| crystal | symmetry | case | method | remark | theoretical band gap [eV] | observed |
|---|---|---|---|---|---|---|
| CsNa2AsO4 | P21/m | - | r²SCAN+rVV10 | - | 3.74 | - |
| Na3GeTe3 | P21/c | - | HSE06 | - | 2.15 | - |
| SrZrGeO5 | C2/c | - | HSE06 | - | 5.50 | - |
| Ga2GeTe | I-42d | - | G0W0 with spin-orbit coupling | - | 0.90 | - |
| Y9Al5S21 | R3 | - | HSE06 | - | 3.37 | - |
| CsNdZnTe3 | Cmcm | - | HSE06 | 4f levels left out | 2.01 | - |
| CaCdO2 | Pmma | - | HSE06 | - | 2.24 | Cd0.5Ca0.5O (alloy, Fm-3m): optical gap 2.83 eV |
| ordered Hg0.8Zn0.2Te | R3m | - | HSE06 | without spin-orbit coupling | 0.22 | - |
| CoSb2-type iridium dinitride | - | - | DD-RSH-CAM with spin-orbit coupling | - | 0.79 | - |
| CH2ON4 | P41212 | - | HSE06 | - | 5.94 | - |
| Gd2ZrO5 | Pnma | - | HSE06 | - | 5.39 | - |
| BaWN3 | P21/c | - | G0W0 with spin-orbit coupling | - | 2.29 | - |
| C3A | R-3 | - | HSE06 | - | 5.23 | - |
| NaBa3RuO6 | R-3c | - | HSE06 | - | 2.93 | - |
| lutetium tellurate | P42/mnm | - | HSE06 | - | 4.70 | - |
| wurtzite magnesium telluride | - | - | DD-r²SCANH with spin-orbit coupling | - | 3.91 | band gap 3.49 eV (β, wurtzite, direct) |
| Rb2AgCrCl6 | P-3m1 | - | HSE06 | - | 3.28 | - |
| Ga2C4As2N2H16Se7 | C2/c | - | HSE06 | - | 3.01 | - |
| CdBeSe2 | I-42d | - | an optimally tuned hybrid with spin-orbit coupling | - | 3.23 | - |
| cubic barium zirconium oxide | - | - | HSE06 | - | 4.69 | band gap 5.33 eV (cubic perovskite) |
| CsAgO | I4/mmm | - | DD-r²SCANH with spin-orbit coupling | - | 3.86 | - |
| Ag3PSe4 | Pmn21 | - | HSE06 | - | 1.31 | - |
| antimony oxysulfide | P4/nmm | - | G0W0 with spin-orbit coupling | - | 0.17 | - |
| Ba2SmSbO6 | Fm-3m | start: r²SCAN | GW (G0W0@r²SCAN) | 4f levels left out | 6.45 | - |